formula, space group, case, functional, remark, result, experiment
orthorhombic Ho₂Nb₃Si₄, "Pnma, #62", -, DFT-r2SCAN, -, volume 18 Å³/atom, -
tetragonal AgIn₂SbTe₂, "I4̄m2, #119", -, DFT-HSE06, -, "complexity factor of the holes in HSE06 0.6; hole mass in HSE06, in the lightest direction 0.40 mₑ; hole mass in HSE06, in the heaviest direction 0.48 mₑ; least vertical distance from the holes' band to the next, near its edge, in HSE06 0.07 eV; assured complexity factor of the holes in HSE06 0.6; assured density-of-states mass of the holes in HSE06 0.30 mₑ", -
tetragonal PdTl₂, "I4/mcm, #140", -, DFT-r2SCAN, -, formation energy -0.2 eV/atom, -
orthorhombic HoAsSe, "Pnma, #62", -, r2SCAN+rVV10, -, volume 22 Å³/atom, -
triclinic Cu₂Te₂Se(100) slab, "P1̄, #2", -, DFT-r2SCAN, perhaps lowered by a distortion, surface energy 0.2 J/m2, -
ZnInAsSe, I212121, (012) surface, DFT-r2SCAN, -, surface energy 0.5 J/m2, -
orthorhombic LuCuS₂, "Pnma, #62", -, DFT-r2SCAN, -, volume 20 Å³/atom, volume = 20.06 Å³/atom (diffraction)
rhombohedral Ba₃NiO₄, "R3̄c, #167", -, r2SCAN+rVV10, -, bulk modulus 83 GPa, -
tetragonal ZnSnBi₂, "I4̄2d, #122", -, DFT-r2SCAN, -, density 7.20 g/cm³; energy above competing phases 47 meV/atom; cohesive energy 2.28 eV/atom; states at Fermi level 0.05 per eV per atom, -
tetragonal Nb₅Sb₄(110) slab, "I4/m, #87", -, the study of adsorption in HSE06 (starting from r2SCAN's structures), -, adsorption energy of H by HSE06 0.07 eV; adsorption energy of S by HSE06 -0.88 eV; adsorption energy of H less that of S by HSE06 0.95 eV, -
orthorhombic ordered CdSe₀.₇₅S₀.₂₅(230) slab, "Pmn2₁, #31", -, r2SCAN+rVV10, -, surface energy 0.5 J/m2, -
AgCuCdSnSe4, I-4, -, HSE06+D3, -, formation energy -0.4 eV/atom, -